| Crystal | Space group | System | Method | Remark | Result | measured |
|---|---|---|---|---|---|---|
| monoclinic Y₆AsPTe₄ | No. 11 | (2,2) superlattice | r²SCAN | - | DOS near EF (about ±0.4 eV) 0.475 states/eV per atom | - |
| orthorhombic MgZnSi | No. 59 | (2,2) superlattice | PBEsol | - | cell volume per atom 19 Å3/atom | - |
| CaMgSbI | - | 2D slab, bilayer, parallel stacking, I over Sb | HSE06+D3 | - | ionization energy 5.6 eV | - |
| YRu3Ni2 | P6/mmm | - | PBEsol | - | DOS near EF (about ±0.4 eV) 1.132 states/eV per atom | - |
| InSb2Se | - | sheet | r²SCAN+D3(BJ) | - | formation energy -0.1 eV/atom | - |
| magnesium oxide | - | - | PBEsol0 | - | cell volume per atom 9 Å3/atom | volume 9.34 Å³/atom (diffraction) |
| orthorhombic LaSc₃As₄ | No. 65 | - | PBEsol | - | DOS near EF (about ±0.4 eV) 0.170 states/eV per atom | - |
| orthorhombic W₂HfVS₈ | No. 25 | (1,1) superlattice | rev-vdW-DF2 | - | formation energy -1.0 eV/atom | - |
| tetragonal ordered Sn₀.₅Ge₀.₅O₂ | No. 119 | (1,1) superlattice | LDA | - | computed band-gap energy 1.5 eV | - |
| hexagonal trititanium aluminide | No. 194 | - | HSE06 | - | computed band-gap energy 0.0 eV | band gap 0 eV (metallic, no gap) |
| tetragonal KNaPo | No. 129 | - | PBEsol+D3 | - | cell volume per atom 35 Å3/atom | - |
| Ti2MoRu4Ag | P4/mmm | - | MS-PBEl | - | cell volume per atom 15 Å3/atom | - |
| trigonal PdTeSe | No. 156 | (3,3) superlattice | r²SCAN+D3(BJ) | - | cell volume per atom 22 Å3/atom | - |
| nickel(II) telluride | - | 2D slab, bilayer, 180° twist, Te above subsurface Te | r²SCAN+D3(BJ) | - | DOS near EF (about ±0.2 eV) 0.749 states/eV per atom; interlayer binding energy of the bilayer 0.702 J m⁻² | - |
| Te₂As₂S | - | 2D slab, bilayer, parallel stacking, Te over S | sX-LDA | - | EA 4.3 eV | - |
| tetragonal Fe₄Ti₂SiGe | No. 123 | (3,3) superlattice | r²SCAN | - | cell volume per atom 12 Å3/atom | - |
| hexagonal ordered AlAs₀.₅P₀.₅ | No. 187 | (1,1) superlattice | r²SCAN | - | bulk modulus B 103 GPa | - |
| orthorhombic ordered Zr₀.₅Ti₀.₅O₂ | No. 47 | (1,1) superlattice | rigid-ion Morse (force field) | - | cell volume per atom 12 Å3/atom | - |
| Fe3Ge | Fm-3m | - | PET-OMat-S (machine-learned potential) | - | cell volume per atom 12 Å3/atom | Fe3Ge (P63/mmc): volume 12.21 Å³/atom (diffraction) |
| monoclinic KInAs | No. 12 | - | LDA | doubtful: the gap is so narrow that the bands may be inverted | me* 0.14 m_0 | - |
| trigonal Ni₃Pd₃Cd₂ | No. 164 | (2,2) superlattice | HSE03 | - | computed band-gap energy 0.0 eV | - |
| monoclinic Li₃AgH₄Se₄ | No. 3 | - | PBEsol | - | formation energy -0.5 eV/atom | - |
| orthorhombic Ti₂In | No. 63 | - | r²SCAN | - | cell volume per atom 18 Å3/atom | - |
| orthorhombic molybdenum phosphide | No. 62 | - | rMS-RPBEl | doubtful: the average over energy may be far from the value at the Fermi level itself, and can even change the other way | DOS near EF (about ±0.4 eV) 0.542 states/eV per atom | - |